Calculated properties

U2Rh3Si [R-3m]; GGA-PBE; cell volume per atom 16.9 Å³ per atom
Be2(PO4)F [C2/c]; HSE; theoretical band gap 8.09 eV
TcO(SO4)·H2O [C2/m]; r²SCAN; density 3.21 g/cm³; E_compound − E_competing phases 3 meV per atom; energy of cohesion 4.42 eV atom⁻¹
Co2Se2BrCl [Pmm2]; r2SCAN+rVV10; density 5.44 g/cm³; E_compound − E_competing phases 112 meV per atom; energy of cohesion 3.52 eV atom⁻¹; Fermi-level density of states 0.16 per eV per atom
LiGe [I41/a]; r²SCAN; ΔHf -0.31 eV atom⁻¹
TlAgO2 [R-3m]; r2SCAN+rVV10; density 8.91 g/cm³; E_compound − E_competing phases 4 meV per atom; energy of cohesion 3.39 eV atom⁻¹
Cu3S2 [F-43m]; r²SCAN; cell volume per atom 15.8 Å³ per atom
Sc10Al3Sn3 [P-62m]; GGA-PBE; ΔHf -0.50 eV atom⁻¹
CsKPa2Si4O14 [Amm2]; r²SCAN; cell volume per atom 17.1 Å³ per atom
UO2Cl2 [Pnma]; r²SCAN; net magnetization 0.00 μB/atom
Rb3Nd2Ag3O6 [R-3]; r²SCAN; ΔHf -1.78 eV atom⁻¹
Ni2FeO3F [C2/m]; r2SCAN+U+rVV10; ΔHf -1.54 eV atom⁻¹
CrZrOF5 [Cmcm]; GGA-PBE; density 3.25 g/cm³; E_compound − E_competing phases 113 meV per atom; energy of cohesion 5.46 eV atom⁻¹
PtSeS [P3m1]; r²SCAN; density 7.85 g/cm³; E_compound − E_competing phases 12 meV per atom
BaZnBr4 [P-42_1c]; PBEsol, fully quasi-harmonic; fully quasi-harmonic average linear thermal expansivity at 300 K using the PBEsol functional 33.1 ppm/°C
Gd2PtAl6Si4 [R-3m]; r²SCAN; cell volume per atom 19.6 Å³ per atom [experiment: volume = 19.64 Å³/atom (293 K, diffraction)]